First-principles data

* TaZn₈ (I4/mmm), (100)-oriented surface, 16.3 Å film: MS-B86bl density of states within about 0.2 eV of the Fermi level 0.362 states/eV per atom
* Au (Fm-3m): r2SCAN volume 18 Å³ per atom [measured: volume = 16.88 Å³/atom (293 K, diffraction)]
* low-cristobalite aluminum orthophosphate (C222₁), silicon-on-aluminum substitution, 1 in 4: MACE-MPA-0+D3(BJ) (machine-learned potential) substitution energy 1.7 eV
* Y₄Se₃O₂ (C2/m): HSE12 density of states within about 0.4 eV of the Fermi level 0.241 states/eV per atom
* Pd₈Si₂P (P-1), neutral silicon vacancy, 33-atom cell: HSE06 density of states within about 0.4 eV of the Fermi level 0.290 states/eV per atom
* Zr3NbO (Pm-3m), C substituting for O, 1 in 8: PBEsol+DMFT largest lasting moment of a d shell in the paramagnet 0.144 μB, largest instantaneous moment of a d shell 1.788 μB
* MgGa₂Al₂ (I4/mmm), (100)-oriented surface, 10.3 Å film: PBEsol work function 4.3 eV
* TaIr (Pmma): HSE06 computed band gap 0.0 eV
* Ni5Sn7 (I4mm), Bi substituting for Sn (site 3 of 3), 1 in 21: HSE06 density of states within about 0.4 eV of the Fermi level 0.320 states/eV per atom
* Be₃HgMgZnTe₆ (Cm): HSE06 density 5.497 g/cm³, mean distance to the nearest neighbour 2.536 Å, lattice constant a 43.06 Å, lattice constant b 4.221 Å, lattice constant c 7.301 Å, β of the conventional cell 99.60 °
* δ-Pd₂Al₃, chromium-on-aluminum substitution (6-fold site), 1 in 27: r2SCAN density of states within about 0.4 eV of the Fermi level 0.262 states/eV per atom, spin polarisation near the Fermi level 12.36 %, net spin moment of the cell 4.239 μB, largest spin moment on one atom 3.707 μB
* RbK2I3 (P-3m1): WC mean electron mass 0.33 electron masses
* Nb₅B₂As (Fmmm), neutral nitrogen in an interstitial position, 32-atom cell: HSE06 density of states within about 0.4 eV of the Fermi level 0.238 states/eV per atom
* HfTiS2Se2 (P2/m), sheet, 2 layers: r²SCAN+D3(BJ) cleavage energy 0.4 J/m²
* SnPtO4 (I41md), (110) surface, 6.9 Å film: HISS+SOC computed band gap 2.6 eV
* Sr3MnN3 (Cmcm), neutral Sr vacancy (site 2 of 2), 28-atom cell, from the pure elements: PET-OMat-S (machine-learned potential) defect formation energy 1.6 eV
* MgMnCu₂S₄ (I-42m), (100)-oriented surface, 5.3 Å film: r2SCAN computed band gap 0.0 eV
* BaNi₂Si (P6₃/mmc), (10-10)-oriented surface, 13.9 Å film: SevenNet-l3i5 (machine-learned potential) surface energy 1.1 J/m²
* TiNbMoCo (F-43m), copper-on-cobalt substitution, 1 in 8: LDA density of states within about 0.4 eV of the Fermi level 0.748 states/eV per atom, largest spin moment on one atom 0.001 μB
* Cs₂InCrI₆ (Fm-3m), (110)-oriented surface, 12.5 Å film: HISS (remark: not the ground state) net moment 0.3 μB per atom
* ScMo₂Al₄ (I4/mmm), (101)-oriented surface, 8.2 Å film: HSE06 work function 4.6 eV
* ZnInGeAs3 (Cm), Cu substituting for Zn, 1 in 6: PBEsol density of states within about 0.4 eV of the Fermi level 0.153 states/eV per atom
* YWN₃ (R3c), neutral tungsten antisite on the yttrium site, 40-atom cell, from the pure elements: PBEsol defect formation energy 5.2 eV
* NbFe₂In (Fm-3m), neutral indium antisite on the iron site, 32-atom cell: r2SCAN (remark: doubtful: the cells may be in different spin or electronic states, so their differences needn't come from the stated change) density of states within about 0.4 eV of the Fermi level 0.926 states/eV per atom
* Cd₆Te₅Se (Cm): PET-OMat-S (machine-learned potential) shear modulus (Hill average) 13.16 GPa, Young's modulus (Hill average) 35.17 GPa, highest zone-centre vibration of the computed cell 162.1 cm⁻¹, Poisson's ratio (Hill average) 0.336, longitudinal speed of sound in a polycrystal 3.123 km/s, transverse speed of sound in a polycrystal 1.552 km/s
* YC (C2/m), (010) surface, 8.7 Å film: r²SCAN+SOC work function 3.2 eV
* Rb3K2AgSb2 (R-3m), neutral Sb vacancy, 32-atom cell: LDA computed widest gap near the Fermi level 0.950 eV, computed gap between filled and empty levels 0.000 eV
* Ag2Cu (P-3m1), Au substituting for Ag (site 2 of 3), 1 in 24: r2SCAN substitution energy -0.2 eV
* In2Al4AsPSb4 (Cm): HSE06 energy of formation -0.3 eV per atom
* Hf₂MoZn₂ (Cmmm), titanium-on-molybdenum substitution, 1 in 7: rev-vdW-DF2 density of states within about 0.4 eV of the Fermi level 0.805 states/eV per atom
* La₂Ir₃RhSi₄ (C222), aluminum-on-silicon substitution (next to 4 Ir and 1 Si), 1 in 12: r²SCAN+D3(BJ) substitution energy 0.4 eV
* ordered In₀.₂Al₀.₄Ga₀.₄Sb (Imm2): r²SCANh onset of strong absorption (10 per μm) 2.171 eV, reflectance at 589 nm 38.02 %, refractive index at 589 nm 4.177, extinction coefficient at 589 nm 0.398, refractive index at 193 nm 0.973, extinction coefficient at 193 nm 2.526